Sb2Se2Te (R3m), +1% uniaxial strain along [0001] / PBEsol+D3(BJ) / mean atomic volume: 26 Å³ per atom [experimental value: unstrained Sb2Se2Te (R3m): volume 28.79 Å³/atom (diffraction)]
NbSe2H (R3m) / rev-vdW-DF2 / E_form: -0.8 eV/atom
AlGa4N5 (I4/m) / r²SCAN / mean atomic volume: 9 Å³ per atom
dolomite-type C2MgO6Sr / r²SCAN / minimum optical phonon frequency ω_min at the Γ point (imaginary modes negative): 89.79 1/cm
Hf2IrNbO8 (Cmm2) / r²SCAN / lattice constant a: 6.751 Å / b lattice parameter: 6.768 Å / cell length c: 6.288 Å / ρ_calc: 8.902 g/cm^3 / average nearest-neighbor distance: 2.014 Å
Ni2ScSi2 (I4/mmm) / GGA-PBEsol / E_form: -0.9 eV/atom
AlBGa2P4 (Amm2), -1.5% [010] uniaxial strain / r²SCAN+D4 / strain energy per atom: 2.324 meV/atom / applied uniaxial stress (σ > 0 for tension): -2.791 GPa
SnSiSe4 (I-4) / r²SCAN (remark: without LO-TO splitting) / highest Γ-point phonon frequency: 427 1/cm
Mg2PtCu (Fm-3m) / WC / E_form: -0.5 eV/atom
Cu3MgTi2 (P4/mmm) / GGA-PBEsol / bulk modulus K: 111 GPa
SnTi3 (Pm-3m), +0.5% [111] uniaxial strain / r²SCAN / minimum optical phonon frequency ω_min at the Γ point (imaginary modes negative): 160.1 1/cm
VNbMoP3 (R3) / r²SCAN+D3(BJ)-ATM / density of states within about 0.2 eV of the Fermi energy: 0.484 states/eV per atom